Calculated properties

We ran r2SCAN on Zn at the Li position (Zn_Li) in LiLuC2O6 (R-3) (1 out of 4) and found that its lattice parameter a is 4.795 Å, its cell parameter along the c axis is 15.57 Å, its average distance from the impurity site to the 6 nearest atoms is 2.116 Å and its relative change in volume per atom is -0.386 %.
We ran r2SCAN on Ca at the Mg position (Ca_Mg) (11-fold site) in Mg4Ag2Cu (R-3m) (1 out of 16) and found that its lattice parameter a is 4.599 Å, its cell parameter along the c axis is 22.37 Å, its average distance from the impurity site to the 11 nearest atoms is 3.168 Å and its relative change in volume per atom is 2.711 %.
When HfTiN2 (C2/m) is calculated with r2SCAN, the lattice parameter a is 10.33 Å, the cell length b is 3.113 Å, the cell parameter along the c axis is 8.790 Å, the theoretical density is 9.935 g cm⁻³, the average nearest-neighbor distance ⟨d_NN⟩ is 2.136 Å and the conventional unit-cell parameter β is 115.5 °.
We ran r2SCAN on Ta at the W position (Ta_W) in inverse trirutile WV2O6 (1 out of 4) and found that its lattice parameter a is 4.642 Å, its cell parameter along the c axis is 8.819 Å, its average distance from the impurity site to the 6 nearest atoms is 1.977 Å and its relative change in volume per atom is 0.421 %.
When Lu at the Ag position (Lu_Ag) in chalcopyrite silver gallium diselenide (1 out of 8) is calculated with r2SCAN, the lattice parameter a is 6.025 Å, the cell parameter along the c axis is 11.34 Å, the average distance from the impurity site to the 4 nearest atoms is 2.688 Å and the relative change in volume per atom is 3.493 %.
We ran HSE06 on fluorite-type MgF2 (Fm-3m) and found that its lattice parameter a is 4.928 Å, its theoretical density is 3.459 g cm⁻³, its average nearest-neighbor distance ⟨d_NN⟩ is 2.134 Å and its mean separation ⟨d⟩ between magnesium and its 8 closest neighbors is 2.134 Å. As measured, MgF2 (sellaite, P42/mnm) has a density of 3.148 g/cm³ (artificial material).
When Ga3N2P (Imm2) is calculated with HSE06, the lattice parameter a is 3.398 Å, the cell length b is 10.25 Å, the cell parameter along the c axis is 4.796 Å, the theoretical density is 5.331 g cm⁻³, the average nearest-neighbor distance ⟨d_NN⟩ is 2.019 Å and the shortest interatomic contact is 1.964 Å.
When Hg at the Zn position (Hg_Zn) in Ag2ZnSiO4 (Pc) (1 out of 4) is calculated with HSE06, the lattice parameter a is 5.527 Å, the cell length b is 5.621 Å, the cell parameter along the c axis is 8.864 Å, the average distance from the impurity site to the 4 nearest atoms is 2.211 Å and the relative change in volume per atom is 2.607 %.
When Zn at the In position (Zn_In) (next to 2 As and 2 Sb) in In3GaAs3Sb (Pm) (1 out of 12) is calculated with r2SCAN, the lattice parameter a is 7.497 Å, the cell length b is 4.240 Å, the cell parameter along the c axis is 7.521 Å, the average distance from the impurity site to the 4 nearest atoms is 2.531 Å and the relative change in volume per atom is -1.890 %.
When CrTi2NbN4 (R3m) is calculated with r2SCAN, the lattice parameter a is 3.008 Å and the cell parameter along the c axis is 29.60 Å.
When S at the Sb position (S_Sb) (6-fold site) in indium monoantimonide-IV (Cmcm) (1 out of 12) is calculated with PBEsol, the lattice parameter a is 6.003 Å, the cell length b is 6.139 Å, the cell parameter along the c axis is 17.58 Å and the relative change in volume per atom is -0.887 %.
When L12 PdCu3 is calculated with r2SCAN, the lattice parameter a is 3.672 Å, the theoretical density is 9.963 g cm⁻³, the average nearest-neighbor distance ⟨d_NN⟩ is 2.596 Å and the shortest interatomic contact is 2.596 Å. In experiments on PdCu3 (Pm-3m), a = 3.7 Å (L1_2 (AuCu3 type), composition approximate).
When CoCu2Al4 (R-3m) is calculated with r2SCAN, the lattice parameter a is 2.750 Å, the cell parameter along the c axis is 42.77 Å, the theoretical density is 5.228 g cm⁻³, the average nearest-neighbor distance ⟨d_NN⟩ is 2.520 Å and the shortest interatomic contact is 2.464 Å.
When Sn3Se3S (P21/m) is calculated with r²SCAN+rVV10, the lattice parameter a is 8.914 Å, the cell length b is 3.955 Å, the cell parameter along the c axis is 10.58 Å, the theoretical density is 5.671 g cm⁻³, the average nearest-neighbor distance ⟨d_NN⟩ is 2.659 Å and the conventional unit-cell parameter β is 101.1 °.
We ran PBEsol on Na4HgP2 (R-3m) and found that its lattice parameter a is 4.970 Å, its cell parameter along the c axis is 25.39 Å, its theoretical density is 3.251 g cm⁻³, its average nearest-neighbor distance ⟨d_NN⟩ is 2.684 Å and its shortest interatomic contact is 2.384 Å. In experiments on it, a = 5.008, c = 25.447 Å (diffraction).
We ran r2SCAN on Hf2RuSi2 (C2/m) and found that its lattice parameter a is 9.915 Å, its cell length b is 3.997 Å and its cell parameter along the c axis is 9.419 Å.